Computed values

NbTaZr (space group P3m1), biaxially strained by -3.6% in the (0001) plane by WC → V/N 18.4 Å³ per atom
PtTi$_2$ZrSi$_4$ (space group Pm), biaxially strained by +0.8% in the (001) plane by DFT-PBEsol → V/N 15.4 Å³ per atom
Zr2TiMg3 (space group P4/mmm) by DFT-PBEsol → V/N 20.3 Å³ per atom
In₄TeSeS₂ (space group P1), Cm ordered phase, 60% dissimilar pairs by rev-vdW-DF2 → V/N 29.9 Å³ per atom
PtSc$_3$ (space group Cmcm) by PET-OMat-S (machine-learned potential) → V/N 21.9 Å³ per atom
Ga$_2$Zn$_3$CdAg$_2$S$_8$ (space group P1), [010] axis strained uniaxially by -1.5% by DFT-r2SCAN → V/N 21.1 Å³ per atom
Fe$_4$LaBaO$_7$ (space group I$\bar{4}$) by DFT-PBEsol → V/N 14.1 Å³ per atom
TaCrMo$_2$N$_4$ (space group P$\bar{3}$m1) by optB88-vdW → V/N 9.9 Å³ per atom
IrCuN4 (space group Cmmm) by DFT-r2SCAN → V/N 10.1 Å³ per atom
Hf5CrCo4 (space group P4/mmm) by PET-OMat-S (machine-learned potential) → V/N 15.9 Å³ per atom
W$_7$Ti (space group P4/mmm) by DFT-r2SCAN → V/N 15.9 Å³ per atom
hexagonal Pd$_2$Si, biaxially strained by +2% in the (10$\bar{1}$0) plane by r2SCAN+rVV10 → V/N 14.1 Å³ per atom; vs observed: unstrained Pd2Si (P-62m): volume 13.94 Å³/atom (diffraction)